At the PBE level, rhombohedral AlV₃O₆ in R3, rhombohedral shows a mass density of 4.650 g/cm³, a mean nearest-neighbor separation of 1.938 Å, a lattice parameter along the a axis of 4.970 Å, a c lattice constant of 13.81 Å and a mean distance d_avg of the 6 nearest atoms from the V site of 2.031 Å.
According to PBEsol, Mn9PtNi2 in P4/mmm (remark: not the ground state) has a volume per atom of 11.1 Å3/atom.
At the GFN1-xTB (tight binding) level, a 2D form of B₂PN (+1.5% biaxial strain in its plane) shows a lowest zone-center optical phonon frequency (negative if imaginary) of -127.7 cm⁻¹.
At the PBEsol level, tetragonal Zn₄SnSiO₈ in I-4, tetragonal shows a me* of 0.26 m_0.
According to CHGNet 0.3.0 (machine-learned potential), Mg3Tm in Pm-3m has a shear modulus (VRH average) of 12.30 GPa, an E_VRH of 33.36 GPa, an elastic constant C11 of 45.83 GPa, an elastic constant C12 of 34.93 GPa, an elastic constant C44 of 21.03 GPa and a Hill-averaged Poisson ratio of 0.356.
According to PBEsol, tetragonal Mg₂CdZnO₄ in P4/mmm, tetragonal (+2% biaxial strain in the (110) plane, other dimensions held) has a lowest zone-center optical phonon frequency (negative if imaginary) of 82.65 cm⁻¹.
According to MACE-MPA-0 (machine-learned potential), cubic NaSbO₃ in Pm-3m, cubic has a θD from elastic constants of 626.2 K.
At the PET-OMat-S (machine-learned potential) level, tetragonal GeSn₂N₄ in I-42d, tetragonal (at 8 GPa) (remark: without LO-TO splitting) shows a highest-frequency Γ mode without LO–TO splitting of 749 cm⁻¹.
At the vdW-DF-cx level, orthorhombic NaAgH₂O₂ in Pma2, orthorhombic (+2.4% biaxial strain in the (010) plane, other dimensions held) (remark: doubtful) shows a hole conductivity effective mass (directional harmonic mean) of 2.437 m_0.
According to PBE, rhombohedral Hf₄WC₅ in R-3m, rhombohedral has a N(E) within ~0.2 eV of EF of 0.199 states/eV per atom.
According to LDA, orthorhombic Sn₃Ge₃Si₄ in Imm2, orthorhombic (-0.75% uniaxial strain along [010]) has a volume per atom of 23.8 Å3/atom.
According to rev-vdW-DF2, orthorhombic MnTiO₂Br₂ in Pmm2, orthorhombic (+2% uniaxial strain along [100], other dimensions held) has a net spin moment of 0.83 μ_B/atom.
At the MACE-MPA-0 (machine-learned potential) level, monoclinic W₂Mo₅ in C2/m, monoclinic shows a volume per atom of 15.8 Å3/atom.
At the PBE level, trigonal TaWSi₂C₄ in P3m1, trigonal shows a N(E) within ~0.2 eV of EF of 0.407 states/eV per atom.
According to r2SCAN, tetragonal BaWO₄ in I4₁/amd, tetragonal has a volume per atom of 19.3 Å3/atom.
At the PBEsol level, rhombohedral Zn₂SSe in R3m, rhombohedral (+2.4% uniaxial strain along [0001], other dimensions held) (remark: without LO-TO splitting) shows a highest-frequency Γ mode without LO–TO splitting of 285 cm⁻¹.
According to PBEsol, LiAgGa2O4 in P3m1 (-1.2% uniaxial strain along [0001]) has a theoretical E_gap of 0.00 eV.
At the PBEsol level, A15 Ti₃Sb shows a N(E) within ~0.2 eV of EF of 1.709 states/eV per atom.
According to r2SCAN, tetragonal TiNb₃CN₃ in P4/mmm, tetragonal (-1% biaxial strain in the (001) plane) (remark: doubtful) has a strain-induced change in total energy of 4.559 meV/atom.
At the PBEsol level, 6H-ZnS in P6₃mc, hexagonal (started as P63mc (form 1)) shows a bulk elastic modulus of 79 GPa. In the lab, ZnS (phase not stated) shows a bulk modulus of 77 GPa.
According to PBEsol, VNbO4 in P-4m2 has a net spin moment of 0.33 μ_B/atom.
At the r2SCAN level, trigonal FePtNi in P3m1, trigonal (+2% biaxial strain in the (0001) plane) shows a net spin moment of 1.34 μ_B/atom.
According to r2SCAN+D3(BJ), zinc-blende AlAs in F-43m has a theoretical E_gap of 1.80 eV. In experiments on it, the band gap is 2.16 eV.
According to r2SCAN, tetragonal CsCu₄Se₃ in P4/mmm, tetragonal has a theoretical E_gap of 0.00 eV.
According to optB88-vdW, orthorhombic Pb₂SiC in Pmm2, orthorhombic has a N(E) within ~0.2 eV of EF of 0.347 states/eV per atom and an avg. Fermi velocity vF of 8.360 10⁵ m/s.
At the r2SCAN level, Cs2KInI6 in Fm-3m (-1.2% biaxial strain in the (001) plane) shows a strain-induced change in total energy of 1.514 meV/atom and a mean in-plane stress (negative in compression) of -0.398 GPa.
At the r2SCAN level, monoclinic CaZrO₃ in Cm, monoclinic (-1.6% biaxial strain in the (010) plane) shows a me* of 1.28 m_0.
According to PBEsol, orthorhombic TiNbCo₄Al₂ in Pmm2, orthorhombic has a N(E) within ~0.2 eV of EF of 0.935 states/eV per atom.
At the PBE+D3(BJ) level, monoclinic Al₂PCl₂Br in P2/m, monoclinic (+4.5% shear strain between [001] and [010]) shows a mean electronic dielectric constant ε∞ of 3.861.
According to PBEsol, orthorhombic HfTiO₄ in Pmn2₁, orthorhombic (-3% uniaxial strain along [010]) has a strain-induced change in total energy of 2.514 meV/atom and a uniaxial stress (tension positive) of -0.893 GPa.
According to rVV10, hexagonal WMoTe₄ in P-6m2, hexagonal has a volume per atom of 26.6 Å3/atom.
According to PBEsol, orthorhombic WTiC in Pna2₁, orthorhombic (remark: doubtful: it includes the strain energy of another functional's geometry) has a heat of formation of -0.52 eV/atom.